First-principles data

DFT-PBEsol run on Li2Nb2Se3Te (space group P3m1) (remark: without LO-TO splitting) finished: highest optical phonon frequency at Γ = 387 cm⁻¹
CHGNet 0.3.0 (machine-learned potential) run on Mo4W5 (space group P-3m1) (remark: without LO-TO splitting) finished: highest optical phonon frequency at Γ = 147 cm⁻¹
hybrid DFT (HSE06) run on Cs4Au2SbAs (space group Amm2) (remark: without LO-TO splitting) finished: highest optical phonon frequency at Γ = 201 cm⁻¹
DFT-PBEsol run on MoRh5 (space group P-62m) (remark: without LO-TO splitting) finished: highest optical phonon frequency at Γ = 252 cm⁻¹
DFT-PBEsol run on PbAs2O6 (space group P-31m) (remark: without LO-TO splitting) finished: highest optical phonon frequency at Γ = 713 cm⁻¹
DFT-PBEsol run on CsInMo2O8 (space group P-3m1) (remark: without LO-TO splitting) finished: highest optical phonon frequency at Γ = 967 cm⁻¹
CHGNet 0.3.0 (machine-learned potential) run on HfTa2WO10 (space group P4mm) (remark: without LO-TO splitting) finished: highest optical phonon frequency at Γ = 949 cm⁻¹
DFT-PBEsol run on SrBa2Br5Cl (space group Cm) (remark: without LO-TO splitting) finished: highest optical phonon frequency at Γ = 142 cm⁻¹
PET-OMat-S (machine-learned potential) run on Y3GaAlN5 (space group R3m), cell parameters taken from In3GaAlN5 (remark: without LO-TO splitting) finished: highest optical phonon frequency at Γ = 806 cm⁻¹
HSE12s run on RhSn2 (space group I4/mcm), +3% biaxial strain in the (110) plane (remark: without LO-TO splitting) finished: highest optical phonon frequency at Γ = 209 cm⁻¹
PET-OMAD-S (machine-learned potential) run on AuIn2AsTe2 (space group I-4m2) (remark: without LO-TO splitting) finished: highest optical phonon frequency at Γ = 201 cm⁻¹
DFT-PBEsol run on Ga2AlP2As (space group Cm), uniaxially strained by +1.6% along [100], zero transverse strain (remark: without LO-TO splitting) finished: highest optical phonon frequency at Γ = 421 cm⁻¹
DFT-PBEsol run on Mg3N2 (trimagnesium dinitride) (space group R-3c) (remark: without LO-TO splitting) finished: highest optical phonon frequency at Γ = 550 cm⁻¹
hybrid DFT (HSE06) run on BaRhCoAs2 (space group I-4m2) (remark: without LO-TO splitting) finished: highest optical phonon frequency at Γ = 283 cm⁻¹
GFN1-xTB (tight binding) run on TiMo2Se6 (space group P3m1) (remark: doubtful: it relaxed to a cell whose proportions differ from the given one's by over 8%; without LO-TO splitting) finished: highest optical phonon frequency at Γ = 281 cm⁻¹
DFT-PBEsol run on weberite-type La3TaO7, uniaxially strained by -1% along [010] (remark: without LO-TO splitting) finished: highest optical phonon frequency at Γ = 838 cm⁻¹
SOGGA run on Ta5Pt2 (space group I4/mmm) (remark: without LO-TO splitting) finished: highest optical phonon frequency at Γ = 179 cm⁻¹
DFT (r2SCAN) run on Zr4C5 (space group I4/m) (remark: without LO-TO splitting) finished: highest optical phonon frequency at Γ = 565 cm⁻¹
DFT-PBEsol run on K2PbHfTe4 (space group P2/m), at 1 GPa (remark: without LO-TO splitting) finished: highest optical phonon frequency at Γ = 160 cm⁻¹
hybrid DFT (HSE06) run on Rb2LiAlF6 (space group P-3m1), -3% biaxial strain parallel to (11-20) (remark: without LO-TO splitting) finished: highest optical phonon frequency at Γ = 731 cm⁻¹
DFT-PBEsol run on SrLaFe (space group Cmcm) (remark: without LO-TO splitting) finished: highest optical phonon frequency at Γ = 242 cm⁻¹
DFT-PBEsol run on MnRh4 (space group I4/m) (remark: not the ground state; without LO-TO splitting) finished: highest optical phonon frequency at Γ = 236 cm⁻¹
DFT (r2SCAN) run on Li2ZnI4 (lithium tetraiodozincate) (space group Cmmm) (remark: doubtful: two programs disagree under PBEsol; without LO-TO splitting) finished: highest optical phonon frequency at Γ = 277 cm⁻¹
PBEsol0 run on LiFeF6 (space group R-3), +1.8% shear strain between [0001] and [11-20] (remark: without LO-TO splitting) finished: highest optical phonon frequency at Γ = 705 cm⁻¹
hybrid DFT (HSE06) run on CaLaZn3In (space group P3m1) (remark: without LO-TO splitting) finished: highest optical phonon frequency at Γ = 180 cm⁻¹
MACE-MPA-0 (machine-learned potential) run on NaAl2BiO6 (space group R3) (remark: without LO-TO splitting) finished: highest optical phonon frequency at Γ = 676 cm⁻¹
DFT-PBEsol run on InNbO4 (indium orthoniobate) (space group Pnc2) (remark: without LO-TO splitting) finished: highest optical phonon frequency at Γ = 819 cm⁻¹; vs measured: InNbO4 (P2/c): highest zone-centre phonon = 817 cm⁻¹ (powder, Raman spectroscopy)
SevenNet-0 (machine-learned potential) run on Cu2Sb-type MnAlGe (space group P4/nmm), -1% uniaxial strain along [001] (remark: without LO-TO splitting) finished: highest optical phonon frequency at Γ = 299 cm⁻¹
rVV10 run on NbSTe (space group P3m1), cell parameters taken from VSTe (remark: without LO-TO splitting) finished: highest optical phonon frequency at Γ = 334 cm⁻¹
PET-OMAD-S (machine-learned potential) run on NaMgTeI (space group P3m1) (remark: without LO-TO splitting) finished: highest optical phonon frequency at Γ = 268 cm⁻¹
DFT (LDA) run on Ba3MgO (space group Pm-3m), -2% biaxial strain parallel to (001) (remark: without LO-TO splitting) finished: highest optical phonon frequency at Γ = 192 cm⁻¹
DFT (r2SCAN) run on SnPb3C2Ge2 (space group Pmm2) (remark: without LO-TO splitting) finished: highest optical phonon frequency at Γ = 463 cm⁻¹